DFT results

compound  symmetry  measured  theory  V/N [Å3/atom]
1T-PtSe2  P-3m1  volume = 20.18 Å³/atom (diffraction)  PBE+D3(BJ)  20